First-principles data

crystal & space group & system & method & remark & result & observed \\
\hline
hexagonal AlNiP & P$\bar{6}$m2, #187 & - & WC & - & electronic density of states near the Fermi level (within about 0.2 eV) 0.373 states/eV per atom; average v$_{F}$ 7.835 10⁵ m/s & - \\
AlB2-type MgB2 & P6/mmm & - & CHGNet 0.3.0 (machine-learned potential) & - & atomic volume 10 Å^3/atom & volume = 9.68 Å³/atom (diffraction) \\
hexagonal HfMgZn$_{4}$ & P6/mmm, #191 & - & LDA & - & atomic volume 16 Å^3/atom & - \\
W2Mo3C5 & P-6m2 & - & OFR2 & doubtful: it includes the strain energy of another functional's geometry & formation energy from the elements -0.3 eV per atom & - \\
trigonal AlAs$_{3}$In$_{5}$P$_{3}$ & P3m1, #156 & - & SCAN & - & m$_{e}$* 0.05 m₀ & - \\
nadorite (ClO$_{2}$PbSb) & - & - & MACE-MPA-0 (machine-learned potential) & - & formation energy from the elements -1.5 eV per atom & - \\
trigonal Al$_{3}$As$_{3}$InSb & P3m1, #156 & (10$\bar{1}$0)-plane biaxial strain: -1.5% & HSE06 & - & atomic volume 25 Å^3/atom & - \\
LaMoN3 & Ama2 & - & PET-OMat-S (machine-learned potential) & without LO-TO splitting & top zone-centre optical mode 880 1/cm & - \\
InTe & Fm-3m & +4.5% shear strain between [001] and [110] & r2SCAN & - & lowest zone-center optical phonon frequency (negative if imaginary) 78.49 1/cm & - \\
γ''-NbNi3 & I4/mmm & - & r2SCAN & - & lowest zone-center optical phonon frequency (negative if imaginary) 180.8 1/cm & - \\
monoclinic Ca$_{2}$O$_{7}$V$_{2}$ & C2/m, #12 & - & HSE06 & - & calculated band-gap energy 4.7 eV & Ca2O7V2 (P-1): band gap = 2.67 eV (powder, UV-visible absorption edge) \\
CaCuIn2 & Cmcm & at 2 GPa & HISS & - & atomic volume 22 Å^3/atom & CaCuIn2 (Cmcm) at ambient pressure: volume = 22.09 Å³/atom (diffraction) \\
cubic LuPd$_{2}$Sn & Fm$\bar{3}$m, #225 & shear strain of +1.5% between the [001] and [110] directions & r2SCAN & - & nearest-neighbor distance averaged over all atoms 2.857 angstrom; d$_{min}$(Sn–first shell) 2.849 angstrom; longest Sn–neighbour distance in the first coordination sphere 2.927 angstrom & - \\
triclinic Al$_{3}$GaO$_{4}$ & P1, #1 & uniaxial strain ∥ [001]: -2.4% & r2SCAN & - & strain energy E$_{s}$ 3.773 meV/atom; σ (uniaxial, tension positive) -3.368 GPa & - \\
Cs2GeClBr5 & I4mm & - & PBEsol & - & G$_{H}$ 6.12 GPa; modulus of elasticity (Hill average) 15.48 GPa; elastic stiffness coefficient c$_{11}$ 20.01 GPa; elastic stiffness coefficient c$_{12}$ 4.58 GPa; elastic stiffness coefficient c$_{13}$ 8.03 GPa & - \\
α-cristobalite GeO$_{2}$ & - & -1.5% (100) biaxial strain, out-of-plane dimension fixed & r2SCAN & - & strain energy E$_{s}$ 1.177 meV/atom; direction-averaged in-plane stress σ$_{ip}$ (positive for tension) -0.880 GPa & - \\